| Formula | Space group | Case | experiment | Method | Remark | Result |
|---|---|---|---|---|---|---|
| tetragonal CaI2 | P4_2/m, tetragonal | - | CaI2 (P-3m1): density = 3.95 g/cm³ (293 K), cohesive energy = 227.5 kcal/mol (298 K) | DFT (r2SCAN) | - | D_calc 2.76 g cm⁻³; cohesive energy of the solid 3.38 eV atom⁻¹ |
| TlAuS | Pmma | - | - | hybrid DFT (HSE06) | - | computed Eg 0.23 eV |
| rhombohedral Sr2CrSbO6 | R-3, rhombohedral | - | Sr2CrSbO6 (P-1): ordered moment = 2.368 μB (for Cr, 2 K, neutron powder diffraction) | DFT (r2SCAN) | the magnetic order is undecided | largest atomic magnetic moment 2.41 μ_B; spontaneous magnetization 0.00 T; energetic preference for ferromagnetism over the lowest-lying alternative ordering 0.0 meV per magnetic atom |
| MnNbF6 | P-1 | - | - | DFT (r2SCAN) | - | D_calc 3.69 g cm⁻³; energy relative to competing phases -8 meV atom⁻¹; cohesive energy of the solid 4.99 eV atom⁻¹ |
| triclinic FeHfF6 | P-1, triclinic | - | - | DFT (r2SCAN) | - | magnetic moment 0.00 μ_B/atom |
| orthorhombic MgAl2SiP4 | Cmc2_1, orthorhombic | - | - | DFT (r2SCAN) | - | volume per atom 20.8 Å³/atom |
| tetragonal MnNiP | P4/mmm, tetragonal | - | - | r²SCAN+rVV10 | - | largest atomic magnetic moment 3.66 μ_B; spontaneous magnetization 0.00 T; absolute spin polarisation at the Fermi level 0.0 %; energetic preference for ferromagnetism over the lowest-lying alternative ordering -84.3 meV per magnetic atom |
| Co9Ga8Ge2 | R-3m | no spin | - | DFT (r2SCAN) | - | bulk modulus B0 189 GPa |